DFT results

| formula | space group | system | method | V/N [Å3/atom] | experiment |
|---|---|---|---|---|---|
| Nb3AsP2 | Cm | Cm ordering, 25% unlike pairs | DFT (r2SCAN) | 16.5 | - |
| ThZr2O6 | C2/m | - | MACE-MPA-0 (machine-learned potential) | 15.2 | - |
| Pb2Sn2TeSSe2 | P4/mmm | - | DFT-PBEsol | 28.1 | - |
| scandium aluminate (ScAlO3) | R3m | -2% uniaxial deformation along [11-20] | PET-MAD-S 1.6 (machine-learned potential) | 10.3 | unstrained ScAlO3 (Pnma): volume = 9.30 Å³/atom (293 K, diffraction) |
| Sn2NCl | R-3m | - | DFT-PBE | 20.9 | - |
| ordered W0.5Mo0.5Te2 | P21/m | +2.4% uniaxial deformation along [100] | PBE+D3(BJ) | 24.5 | - |
| SrPbRu2O6 | I-42m | (110) plane strained biaxially by +0.5% | DFT-PBEsol | 12.1 | - |
| ordered HgS0.75Se0.25 | P3m1 | - | DFT-PBE | 28.0 | - |